DFT results

compound, space group, system, functional, calculated smallest direct gap [eV], lab value
TiPd₂O₆, P-31m, -, PBE0, 3.124, -
InAl₂N₃, P-3m1, "+3% [1-100] uniaxial strain, lateral dimensions fixed", HSE, 3.821, -
arsenopyrite FeAsS, -, under 4.5 GPa pressure, HSE, 1.685, FeAsS (P21/c) at ambient pressure: band gap 0.78 eV
Ti2Pt2PbSi, P-4m2, -, vdW-DF-C09, 0.820, -
Rb₂Li₂PbO₄, C2/m, -, HSE, 3.126, -
B3NP2, Imm2, "+3% uniaxial strain along [010], other dimensions held", GLLB-SC, 1.386, -
TeO₂, C2/c, -, HSE06+D3(BJ), 4.859, "TeO2 (alpha-TeO2 (paratellurite), P41212): smallest direct gap 3.79 eV (powder, diffuse reflectance spectroscopy)"
polar orthorhombic HfO₂, Pca2₁, "(100) in-plane biaxial strain of +2%, no out-of-plane cell relaxation", HSE, 6.255, "unstrained HfO2 (monoclinic, P21/c): smallest direct gap 5.61 eV (powder, 300 K, diffuse reflectance)"